Computed values

Crystal, Symmetry, Case, Theory, Remark, Result, expt.
AlP3N4, Pmm2, -, PBE+D3(BJ), -, volume 10.8 Å³/atom, -
Cu₂Sc, #139, under biaxial strain of +0.8% in the (001) plane, DFT-PBE, -, a-axis lattice constant 3.341 Å; lattice constant c 8.311 Å; D_calc 6.160 g/cm^3; mean nearest-neighbour distance 2.708 Å; shortest center-to-vertex distance in the Sc coordination polyhedron 2.729 Å; maximum distance from Sc to its first-shell neighbors 2.760 Å, -
GeO₆Pb₂Zr, #25, -, PBE+D3(BJ), -, m_e* 0.76 m0, -
AlInN₄Sc₂, #65, [100] axis strained uniaxially by +2%, DFT-PBE, -, volume 11.3 Å³/atom, -
Se₃TeZn₄, #215, pressure: 8 GPa, Stillinger-Weber (force field), -, volume 22.0 Å³/atom, -
RuCo2Si6, Immm, at 7.5 GPa, DFT-PBEsol, -, a-axis lattice constant 3.731 Å; b lattice parameter 5.545 Å; lattice constant c 11.11 Å; D_calc 5.600 g/cm^3; mean nearest-neighbour distance 2.291 Å; shortest center-to-vertex distance in the Ru coordination polyhedron 2.401 Å, -
Al₂Ni₃Pt₃, #47, under biaxial strain of +2.4% in the (001) plane, DFT-PBE, -, net magnetic moment μ 0.17 μB/atom, -
SSeW, -, "two-dimensional crystal, uniaxial strain of +2% in the sheet plane, transverse to the shortest primitive vector", PBE0@PBE, -, conduction band minimum below the vacuum level 3.16 eV, -
CaP₂Pd₂, #139, under biaxial strain of +1% in the (001) plane, PET-OMat-S (machine-learned potential), without LO-TO splitting, maximum zone-center phonon frequency (no LO-TO splitting) 419 1/cm, -
zinc-blende InSb, #216, -, PET-MAD-S 1.6 (machine-learned potential), -, volume 35.0 Å³/atom, volume = 33.98 Å³/atom (diffraction)
Pb₅SiSn₆, #1, -, PET-OMat-S (machine-learned potential), -, volume 37.8 Å³/atom, -
Pb₂SeTe, #156, -, PET-OMat-S (machine-learned potential), without LO-TO splitting, maximum zone-center phonon frequency (no LO-TO splitting) 113 1/cm, -
cubic BaTiO3, Pm-3m, started as Pm-3m, GW (G₀W₀@PBE), -, calculated lowest direct band-gap energy E_dir 3.184 eV, "band gap = 3.41 eV (thermal gap from high-temperature equilibrium conductivity (above 600 C), conductivity minimum vs PO2)"
AsBi₄, #139, -, DFT-PBE, -, elastic stiffness coefficient c44 14.11 GPa, -
VNbO4, Cmmm, -, DFT-PBEsol, -, DOS within ~0.2 eV of E_F 0.571 states/eV per atom; spin polarization near E_F 82.51 %; largest atomic spin magnetic moment 1.189 μB, -
rock-salt HgS, -, input structure in space group R3m, rev-vdW-DF2, -, D_calc 9.122 g/cm^3; mean nearest-neighbour distance 2.767 Å; a-axis lattice constant 5.533 Å; shortest Hg–X distance (X any atom) 2.767 Å, HgS (phase not stated): density = 7.73 g/cm³
AgAuBa₂Sb₂, #187, -, DFT (LDA), -, E_f -0.88 eV atom⁻¹, -
W3MoO12, Pmm2, -1.6% biaxial strain in the (001) plane, MACE-MPA-0 (machine-learned potential), -, strain-induced change in total energy 9.639 meV per atom; average in-plane stress (tensile positive) -6.595 GPa, -
Co₃F₈Zn, #10, [010] axis strained uniaxially by +3%, DFT-PBE, -, volume 12.1 Å³/atom, -
B2 MnZn, -, -, DFT-PBEsol, -, DOS within ~0.4 eV of E_F 0.643 states/eV per atom; largest atomic spin magnetic moment 3.200 μB, "Mn0.50Zn0.50 (alloy, β1, CsCl type, Pm-3m): ordered moment = 3.4 μB (for Mn, canted, total Mn moment, neutron diffraction)"
AlAs₆GaY₄, #156, -, DFT-PBE, doubtful: it includes the strain energy of another functional's geometry, E_f -0.76 eV atom⁻¹, -
HfSiW, #156, -, DFT-PBEsol, -, volume 17.4 Å³/atom, -
Mg2C2O3Se3, C2, -, SevenNet-l3i5 (machine-learned potential), -, incompressibility 26 GPa, -
GaIn₃S₂Se₂, #160, -, PET-OMat-S+D3(BJ) (machine-learned potential), without LO-TO splitting, maximum zone-center phonon frequency (no LO-TO splitting) 284 1/cm, -